Computed values

InRhY (Pnma)
functional: r2SCAN
permittivity at 633 nm (ε1): 3.8
permittivity at 633 nm (ε2): 17

Au8In2Zn (Immm)
functional: r2SCAN
mean Bader basin volume (Au): 20.3 Å³
mean Bader basin volume (Zn): 10.8 Å³
mean Bader basin volume (In): 17.0 Å³

MnSe2Ti6 (P-62m)
functional: r2SCAN
Curie temperature: 356 K
mean field temperature: 656 K
Curie Weiss temperature: 656 K
magnon bandwidth: 237 meV

Ag3AlMgZn (Cmcm)
functional: r2SCAN
states at the Fermi level: 0.26 per eV per atom

F5K2Sc (C2/m)
functional: r2SCAN
nearest neighbours (Sc–F): 1.97 Å
nearest neighbours (K–F): 2.59 Å

iridium(III) bromide (IrBr3) (P-31m)
functional: r2SCAN+rVV10
volume: 26.6 Å³ per atom
expt.: IrBr3 (C2/m): volume = 25.96 Å³/atom (diffraction)

B3Nb4Sn (P63/mmc)
functional: r2SCAN
bulk modulus: 194 GPa

Ca2PtRh3Sb4 (P-4m2)
functional: r2SCAN
states at the Fermi level: 0.51 per eV per atom

Al2CoPd (P4/mmm)
functional: r2SCAN
states at the Fermi level: 0.26 per eV per atom

AuCa4Mg (F-43m)
functional: r2SCAN
states at the Fermi level per eV per atom of its element (Ca 3d): 0.75
states at the Fermi level per eV per atom of its element (Au 5d): 0.036

Nb3Ru4Zr (Pmmm)
functional: r2SCAN
states at the Fermi level per eV per atom of its element (Zr 4d): 0.47
states at the Fermi level per eV per atom of its element (Nb 4d): 1.31
states at the Fermi level per eV per atom of its element (Ru 4d): 0.86

AgSb6Te10 (R-3m)
functional: r2SCAN+rVV10
states at Fermi level with spin-orbit coupling: 0.28 per eV per atom

Ge3LaRh (I4mm)
functional: r2SCAN
interband ε2 (3 eV): 17
interband ε2 (5 eV): 9.8

Al2AuPtTi2 (P-6m2)
functional: r2SCAN
colour CIELAB (L*): 77
colour CIELAB (a*): 0.00
colour CIELAB (b*): 6
colour CIELAB (C*): 6

Cl5LiNaPu (C2/c)
functional: r2SCAN+U
magnetisation: 0.26 T

AgLaOSe (P4/nmm)
functional: r2SCAN
elastic constant (C11): 146 GPa
elastic constant (C12): 53.2 GPa
elastic constant (C13): 50.4 GPa
elastic constant (C33): 87.8 GPa
elastic constant (C44): 32.3 GPa
elastic constant (C66): 46.7 GPa

YIr4Ga6 (P-6m2)
functional: r2SCAN
electrons per atom (filled shells, Ga 4p): 2.0
band centre from the Fermi level (filled shells, Ga 4p): -4.17 eV

Cl6NaU (C2/m)
functional: r2SCAN+rVV10
net magnetic moment: 0.12 μB per atom

NbON (C2/m)
functional: r2SCAN
mean Bader charge (Nb): 2.68 e
mean Bader charge (O): -1.19 e
mean Bader charge (N): -1.50 e

spinel magnesium scandium selenide (Fd-3m)
functional: r2SCAN
elastic constant (C11): 82.4 GPa
elastic constant (C12): 53.0 GPa
elastic constant (C44): 32.2 GPa

Al2CuV (P4/mmm)
functional: r2SCAN
quadrupole coupling size (Cu): 22.4 MHz
highest NQR line (Cu): 11.2 MHz
field gradient Vzz (Al): 1.61 ×10²¹ V/m²
field gradient's asymmetry (Al): 0.73
quadrupole coupling size (Al): 5.72 MHz
highest NQR line (Al): 1.58 MHz

BiSc6Se5 (C2/m)
functional: r2SCAN
wavelength (dip in reflectance): 610 nm
reflectance (dip in reflectance): 22 %

GaGd3N (Pm-3m)
functional: r2SCAN
site moments (Gd): 7.00 μB
site moments (Ga): -0.22 μB
site moments (N): -0.15 μB

OScY3 (Pm-3m)
functional: r2SCAN
permittivity at 633 nm (ε1): 0.06
permittivity at 633 nm (ε2): 15

HfK3Sc2Te6 (C2/m)
functional: r2SCAN+rVV10
formation energy: -1.34 eV per atom

CoCs2H6Rb (Fm-3m)
functional: r2SCAN
theoretical least direct gap: 2.37 eV

ammonium tetrafluorogallate (NH4GaF4) (I4/mcm)
functional: r2SCAN + SOC
valence spin splitting: 0.00 meV
valence spin splitting coefficient α: 0.00 eV Å
conduction spin splitting: 0.00 meV
conduction spin splitting coefficient α: 0.00 eV Å

C2GeSbZr4 (P-6m2)
functional: r2SCAN
states at Fermi level with spin-orbit coupling: 0.48 per eV per atom

LiMnIn2Cl5 (Cmc21)
functional: r2SCAN+U+rVV10
electron mass (along a): 0.24 m_e
electron mass (along c): 0.70 m_e

AlN8Ti7 (Fm-3m)
functional: r2SCAN
elastic constant (C11): 596 GPa
elastic constant (C12): 142 GPa
elastic constant (C44): 174 GPa

BP2V6 (P-62m)
functional: r2SCAN
unscreened plasma energy of free electrons: 2.21 eV
least unscreened plasma energy over polarisations: 2.12 eV
lowest plasmon: 10.06 eV
plasmonic quality −ε1/ε2 at 633 nm: 0.08
sunlight absorbed by an opaque piece: 40 %
daylight through a 10 nm film: 17 %

Cu2NbPd (Pmmn)
functional: r2SCAN
unscreened plasma energy of free electrons: 3.86 eV
least unscreened plasma energy over polarisations: 2.77 eV
lowest plasmon: 13.78 eV
sunlight absorbed by an opaque piece: 42 %
daylight through a 10 nm film: 19 %
width of hyperbolic range: 0.00 eV